C8H16N2O8S2 (P-1): calculated and measured properties

Volume: experiment: 9.32 Å³/atom (295 K, diffraction) | calculated: r2SCAN+D3(BJ) 8.864 Å³/atom; r2SCAN+rVV10 8.8 Å³/atom; rVV10 9.015 Å³/atom; HSE06+D3 9.056 Å³/atom; PET-MAD-S 1.6+D3(BJ) (machine-learned potential) 8.875 Å³/atom